{"formula": "tetragonal Pd2Rh5Ru", "sg": "I4/mmm, tetragonal", "case": "V_Pd^{×}, vs. pure elements, 32 atoms/cell", "xc": "DFT (r2SCAN)", "ΔEf [eV]": 1.62}
{"formula": "SrPdMnGe2", "sg": "I-4m2", "case": "(100) surface, 6.4 Å film", "xc": "PET-OMat-S (machine-learned potential)", "specific surface energy [J/m2]": 1.00}
{"formula": "rhombohedral Ni2InBiO6", "sg": "R3, rhombohedral", "xc": "rVV10", "DOS within ~0.4 eV of EF [states/eV per atom]": 0.446}
{"formula": "orthorhombic YGe", "sg": "Pnma, orthorhombic", "case": "(100)-oriented surface, d_slab = 3.9 Å", "xc": "HSEsol", "electron work function [eV]": 2.71}
{"formula": "monoclinic Cu4BaP2", "sg": "P2/m, monoclinic", "xc": "DFT (r2SCAN)", "DOS within ~0.4 eV of EF [states/eV per atom]": 0.338}
{"formula": "tetragonal ordered HgSe0.5Te0.5", "sg": "P-4m2, tetragonal", "case": "(100)-oriented surface, d_slab = 6.7 Å", "xc": "PET-MAD-S 1.6+D3(BJ) (machine-learned potential)", "specific surface energy [J/m2]": 0.33}
{"formula": "Ni3Cu", "sg": "P4/mmm", "case": "(110) surface, 3.5 Å film", "xc": "r2SCAN+SOC", "magnetic moment per atom [μ_B/atom]": 0.52}
{"formula": "tetragonal ordered Cd0.5Hg0.5C2N2S2", "sg": "I-4, tetragonal", "xc": "DD-RSH-CAM", "computed maximum gap around the Fermi energy [eV]": 5.214, "computed gap between the highest occupied and lowest unoccupied levels [eV]": 5.214, "expt.": "band gap = 3.27 eV"}
{"formula": "rhombohedral Al3Ga3InP7", "sg": "R3m, rhombohedral", "case": "V_P^{×} (site 3 of 7), 42-atom host supercell", "xc": "DFT-PBEsol", "remark": "doubtful: it relaxed to a cell whose proportions differ from the given one's by over 8%", "net spin magnetization integrated over the cell [μB]": 0.624, "largest single-site spin moment (m_max) [μB]": 0.052}
{"formula": "monoclinic Pb4O2SBr2", "sg": "C2/m, monoclinic", "case": "two-dimensional structure, layer number N = 1", "xc": "hybrid DFT (HSE06)", "IP [eV]": 5.89}
{"formula": "BeCN2", "sg": "I-42d", "case": "(110) surface, 5.4 Å film", "xc": "r2SCAN+D4", "IP [eV]": 6.84}
{"formula": "Pb4SSe2Te", "sg": "R3m", "xc": "DFT (r2SCAN)", "lattice parameter along the a axis [angstrom]": 4.396, "lattice parameter c [angstrom]": 43.01}